DFT results

AlSb in P3m1, neutral aluminum monovacancy, 36-atom simulation cell, +2.25% equibiaxial strain parallel to (0001); GGA-PBE (remark: doubtful: the moment doesn't fit the electron count, so bands are partly filled on this k-mesh); net magnetic moment of the simulation cell (spin only) 1.368 μB; largest atomic spin magnetic moment 0.310 μB
TaVN in P4/nmm, (100) surface, 4.6 Å film; GGA-PBEsol; mean NN distance 2.003 Å; slab thickness between the outermost nuclei 3.113 Å; closest atom–atom distance 1.917 Å
HfZr2Se6 in P-1, substitutional tantalum impurity at the hafnium site, 1 of 4 replaced; rev-vdW-DF2 (remark: doubtful: it includes the strain energy of another functional's geometry); energy of substitution 1.95 eV
B2NP in R3m, neutral phosphorus monovacancy, supercell size: 52 atoms; HSE06@PBE (remark: doubtful); net magnetic moment of the simulation cell (spin only) 1 μB
(110)-oriented Li2GeO3 surface in Cmc2_1, 14.3 Å slab; GGA-PBEsol; calculated band gap Eg 3.40 eV [observed: bulk Li2GeO3 (Cmc21): optical gap = 6.0 eV]
inverse spinel Mg2SnO4 in Imma, substitutional gallium impurity at the tin site, 1 of 4 replaced; GGA-PBE; net magnetic moment of the simulation cell (spin only) 1 μB; largest atomic spin magnetic moment 0.160 μB
(0001)-oriented beta-Si3N4 surface, 4.4 Å slab; HSE06@PBE; ionization energy 6.75 eV
AgAl3, (010) slab, ~12 Å thick ({110} of the parent cubic lattice), outermost Ag replaced by Cu; GGA-PBE; WF 4.12 eV
ordered Cs0.25K0.75 in P4/mmm; GGA-PBEsol (remark: doubtful); ⟨vF⟩ 4.278 10⁵ m/s
wurtzite-derived ZnSiN2; HSE06+D3(BJ); calculated band gap Eg 4.67 eV
MoCoSi in F-43m; PET-OMat-S (machine-learned potential); formation energy per atom -0.20 eV/atom
GeP, 2D slab; GGA-PBE; lattice parameter a 3.662 Å; unit-cell parameter b 21.46 Å; mean NN distance 2.368 Å; z_max − z_min of the atomic positions 4.977 Å; average nearest-neighbor distance around P (CN = 3) 2.376 Å
BaRu2P2 in I4/mmm; GGA-PBEsol; lattice parameter a 4.015 Å; lattice constant c 11.93 Å
Bi2GaAlO6 in R3, substitutional tin impurity at the bismuth site (site 1 of 2), 1 of 8 replaced; PBE0+D3(BJ)-ATM; calculated energy separation between the highest filled and lowest empty states 2.112 eV; net magnetic moment of the simulation cell (spin only) 1 μB; largest atomic spin magnetic moment 0.179 μB
(001)-oriented trirutile MgTa2O6 surface, 4.6 Å slab; GGA-PBE; surface energy 2.52 J/m2
InGa2Al3Sb6 in Cm; GGA-PBEsol; V/N 29.9 Å³ per atom
ordered W0.75Mo0.25 in P2/m; GGA-PBE; electronic DOS in a window of about ±0.4 eV centered on the Fermi energy 0.516 states/eV per atom
B6N3AsP2 in P31m; PBEsol0 (remark: doubtful: it includes the strain energy of another functional's geometry); mixing enthalpy with respect to P3m1 B2NP and P3m1 B2NAs -1.213 meV/atom
(11-20)-oriented Cs2O surface in R-3m, 10.6 Å slab; HSE06@PBE; EA 1.39 eV [observed: Cs2O (R-3m): electron affinity = 0.6 eV (n-type)]
NbTi3Si4 in Pmmm, neutral niobium monovacancy, supercell size: 32 atoms; GGA-PBEsol; electronic DOS in a window of about ±0.4 eV centered on the Fermi energy 0.646 states/eV per atom
(11-20)-oriented HgZnSeTe surface in P3m1, 8.6 Å slab; PBEsol+D3(BJ); ionization energy 5.47 eV
(100)-oriented TiTaGe2Si2 surface in C2, 6.4 Å slab; GGA-PBEsol; mean NN distance 2.564 Å; slab thickness between the outermost nuclei 4.684 Å; closest atom–atom distance 2.497 Å
YSc4N5 in I4/mmm, neutral yttrium monovacancy, supercell size: 50 atoms; r²SCAN; electronic DOS in a window of about ±0.4 eV centered on the Fermi energy 0.215 states/eV per atom
(110)-oriented PdNiGeSi surface in Pmm2, 4.6 Å slab; GGA-PBEsol; mean NN distance 2.408 Å; slab thickness between the outermost nuclei 2.554 Å; closest atom–atom distance 2.362 Å
Al2NP in R3m, neutral O interstitial, under -1.5% of biaxial strain in the (0001) plane (on the ordered crystal's own axes), 28-atom cell, from the pure elements; r²SCAN (remark: doubtful: it includes the strain energy of another functional's geometry); formation energy E_f -2.36 eV
Li2CaNb2O7 in Cmcm; GGA-PBEsol (remark: doubtful); hole effective mass (harmonic mean over directions) 2.217 mₑ
(110)-oriented TiCo surface in Pm-3m, 10.4 Å slab; r²SCAN (remark: doubtful); electronic DOS in a window of about ±0.2 eV centered on the Fermi energy 0.603 states/eV per atom; degree of spin polarisation around EF 35.81 %; largest atomic spin magnetic moment 1.257 μB
(010)-oriented Na2Bi2S3Te surface in Cm, 10.4 Å slab; GGA-PBE; EA 3.78 eV
K2PtBr4 in P4/mmm, neutral platinum monovacancy, +2.4% biaxial strain in the (001) plane of the ordered structure, 28-atom supercell, referenced to the pure elements; GGA-PBE; formation energy E_f 2.02 eV
N-phase NaNbO3; GGA-PBE; formation energy per atom -2.64 eV/atom [observed: NaNbO3 (orthorhombic, Pbcm): formation enthalpy = -1287 kJ/mol (298 K)]
Sn2GeSi3N8 in Pm, neutral germanium-on-silicon antisite (site 3 of 3), supercell size: 28 atoms; GGA-PBEsol; avg. 1NN radial relaxation around the defect (+ outward, − inward) 0.077 Å; largest atomic shift in the host crystal 0.108 Å
SnSi5C6 in P3m1, neutral silicon monovacancy (site 5 of 5), supercell size: 36 atoms; HSE06 (remark: doubtful: the moment doesn't fit the electron count, so bands are partly filled on this k-mesh); calculated largest spacing between adjacent energy levels near the Fermi level 0.608 eV; calculated energy separation between the highest filled and lowest empty states 0.000 eV; net magnetic moment of the simulation cell (spin only) 1.111 μB; largest atomic spin magnetic moment 0.366 μB